First-principles data

At the TPSS level, IrRu (P-6m2) ((0001) biaxial strain, ε<sub>∥</sub> = -3.6%, ε<sub>⊥</sub> = 0) shows an electronic DOS in a window of about ±0.2 eV centered on the Fermi energy of 0.915 states/eV per atom and a mean Fermi speed of 5.583 10⁵ m/s.
At the rev-vdW-DF2 level, Ge<sub>4</sub>SSe<sub>2</sub>Te (Pm) (+1.5% uniaxial deformation along [001]) shows a CBM effective mass of 0.25 m_e.
At the PET-OMat-S+D3(BJ) (machine-learned potential) level, Ga<sub>2</sub>TeSe (P-6m2) shows a volume per atom of 27 Å^3/atom.
According to revPBE, sodium lanthanum titanate (NaLaTi<sub>2</sub>O<sub>6</sub>) (Fm-3m) (remark: doubtful: it includes the strain energy of another functional's geometry) has a formation energy per atom of -2.8 eV/atom.
At the DFT (PBE) level, Sn<sub>3</sub>ZrS<sub>6</sub>Te<sub>2</sub> (Cm) shows a cell length a of 13.17 Å, a cell length b of 8.129 Å, a c of 7.313 Å, a crystallographic density D<sub>x</sub> of 4.505 g cm⁻³, a mean nearest-neighbor separation of 2.639 Å and a conventional unit cell angle β of 122.6 degrees.
At the DFT (PBEsol) level, Nb2V2GeSi (P4mm) shows a crystallographic density D<sub>x</sub> of 7.306 g cm⁻³, a mean nearest-neighbor separation of 2.550 Å, a cell length a of 3.544 Å, a c of 7.030 Å and an average distance from the Nb site to its first coordination shell of 2.840 Å.
At the DFT (PBEsol) level, beta-tin nitride shows a crystallographic density D<sub>x</sub> of 5.898 g cm⁻³, a mean nearest-neighbor separation of 2.030 Å, a cell length a of 8.831 Å, a c of 3.436 Å and an avg. NN distance at the Sn site (4 neighbors) of 2.040 Å. In experiments on Sn3N4 (γ, spinel, Fd-3m), the density is 7.42 g/cm³.
According to PBE+D3(BJ), GeSSe (P3m1) has a second-order elastic constant C<sub>33</sub> of 33.91 GPa and a second-order elastic constant C<sub>44</sub> of 11.11 GPa.
According to PET-OMat-S+D3(BJ) (machine-learned potential), Bi<sub>4</sub>NO<sub>4</sub>Br (C2/m) (-3% uniaxial deformation along [010]) has a volume per atom of 18 Å^3/atom.
According to MACE-MPA-0+D3(BJ) (machine-learned potential), RuNiSi2 (P21) (-0.8% uniaxial strain along [001]) has an E<sub>strained</sub> − E<sub>unstrained</sub> of 0.540 meV per atom and a uniaxial tensile stress (negative in compression) of -1.860 GPa.
At the DFT (PBE) level, CoPt<sub>2</sub>TiSi<sub>4</sub> (Pm) (uniaxial ε_[010] = +1.5%, ε<sub>⊥</sub> = 0) shows a mean nearest-neighbor separation of 2.414 Å, a d<sub>min</sub>(Co–first shell) of 2.337 Å and a longest Co bond length in the first coordination shell of 2.444 Å.
At the DFT (PBEsol) level, AlLaH<sub>6</sub> (R-3m) ((0001) biaxial strain, ε = +1%) shows a volume per atom of 10 Å^3/atom.
At the WC level, a sheet of NbWS4 (remark: doubtful: it includes the strain energy of another functional's geometry) shows a formation energy per atom of -1.0 eV/atom.
At the LDA+SOC level, Bi<sub>2</sub>Lu<sub>2</sub>AsCl (P3m1) (at a pressure of 2 GPa) shows an electronic DOS in a window of about ±0.4 eV centered on the Fermi energy of 0.663 states/eV per atom.
According to PBE+D3, wurtzite indium nitride (at a pressure of 4.5 GPa) has a volume per atom of 16 Å^3/atom. Experiment gives InN (P63mc) at ambient pressure a volume of 15.39 Å³/atom (diffraction).
According to DFT (PBEsol), Ti<sub>2</sub>LaKO<sub>6</sub> (Amm2) (remark: doubtful) has a directionally averaged hole effective mass (harmonic mean) of 1.251 m_e.
At the PBE0@PBE level, 10H-ZnS (P63mc) (-1% uniaxial strain along [11-20]) shows a calculated E<sub>g</sub>^dir of 4.070 eV. Experiment gives unstrained ZnS (cubic, F-43m) a band gap of 3.68 eV (298 K).
At the PET-OMat-S (machine-learned potential) level, CrFeB8 (C2/m) shows a Voigt–Reuss–Hill shear modulus of 214.1 GPa, a modulus of elasticity (Hill average) of 507.1 GPa, an isotropic Poisson ratio (VRH) of 0.184, a v<sub>L</sub> (polycrystal) of 11.23 km s⁻¹, a v<sub>t</sub> (polycrystal) of 6.984 km s⁻¹ and a Debye characteristic temperature from elastic data of 1179 K.
At the DFT (LDA) level, La2TiScO6 (P4/mmm) shows a calculated VBM–CBM gap of 0.0 eV.
According to GFN1-xTB (tight binding), Ge<sub>5</sub>Si (P3m1) ((11-20) biaxial strain, ε = +1.5%) (remark: without LO-TO splitting) has a highest-frequency Γ mode without LO–TO splitting of 308 cm⁻¹.
At the DFT (PBE) level, ZrTaN<sub>2</sub> (P-6) (lattice parameters set to TaRuN<sub>2</sub> values) (remark: doubtful) shows an electronic DOS in a window of about ±0.4 eV centered on the Fermi energy of 0.398 states/eV per atom.
At the PBE+D3(BJ) level, Hf<sub>4</sub>S<sub>7</sub>Se (P3m1) ((0001) biaxial strain, ε = -1.5%) shows a cell length a of 7.129 Å, a c of 5.858 Å, a crystallographic density D<sub>x</sub> of 6.551 g cm⁻³, a mean nearest-neighbor separation of 2.536 Å, a d<sub>min</sub>(S–first shell) of 2.523 Å and a longest S bond length in the first coordination shell of 2.538 Å.
At the DFT (r2SCAN) level, carobbiite (potassium fluoride) (at a pressure of 10 GPa) shows a calculated VBM–CBM gap of 8.0 eV. As measured, KF (rocksalt, Fm-3m) at ambient pressure has a band gap of 10.7 eV.
According to SevenNet-l3i5 (machine-learned potential), β-brass (ZnCu) has a volume per atom of 13 Å^3/atom. Experiment gives ZnCu (Pm-3m) a volume of 12.77 Å³/atom (diffraction).
At the DFT (PBEsol) level, Hf<sub>3</sub>NbO<sub>8</sub> (P2/m) shows a volume per atom of 12 Å^3/atom.
According to PBE+U, LiNbO3-type magnesium titanate (R3c) (remark: without LO-TO splitting) has a highest-frequency Γ mode without LO–TO splitting of 748 cm⁻¹. Experiment gives MgTiO3 (R-3) a highest zone-centre phonon of 714 cm⁻¹ (powder, 293 K, Raman spectroscopy).
At the GFN1-xTB (tight binding) level, TiS2 (P42/nmc) (remark: doubtful) shows a calculated VBM–CBM gap of 0.0 eV. In experiments on TiS2 (C6, P-3m1), the optical gap is 0.7 eV (298 K, Ti1+xS2, x near 0).
At the DFT (PBE) level, Al<sub>6</sub>GaSb<sub>7</sub> (R3m) shows a calculated E<sub>g</sub>^dir of 0.602 eV.
According to DFT (PBEsol), Si<sub>5</sub>Ge<sub>3</sub>Sn<sub>2</sub> (R3m) ((0001) biaxial strain, ε = +1.5%) has an electronic DOS in a window of about ±0.2 eV centered on the Fermi energy of 0.046 states/eV per atom.
According to EAM (force field), NiCo<sub>4</sub>Cu<sub>5</sub> (P4/mmm) (remark: doubtful: it relaxed to a cell whose proportions differ from the given one's by over 8%; without LO-TO splitting) has a highest-frequency Γ mode without LO–TO splitting of 270 cm⁻¹.
At the DFT (PBEsol) level, Na2ZnBr4 (Pnma) (+1.6% biaxial strain in the (001) plane) shows a directionally averaged hole effective mass (harmonic mean) of 0.899 m_e, an E<sub>strained</sub> − E<sub>unstrained</sub> of 0.648 meV per atom and a mean in-plane stress (negative in compression) of 0.325 GPa.
According to DFT (r2SCAN), alpha-Ti (P63/mmc) (-0.8% biaxial strain in the (0001) plane) has a lowest q = 0 optical phonon frequency ν<sub>opt</sub> (minus sign if imaginary) of 145.9 cm⁻¹.